Calculated properties

* wurtzite beryllium telluride: HSE06 computed Eg 2.90 eV [observed: BeTe (zincblende, F-43m): band gap = 2.7 eV]
* Tl2CaO4 in Cmcm: r2SCAN computed Eg 0.37 eV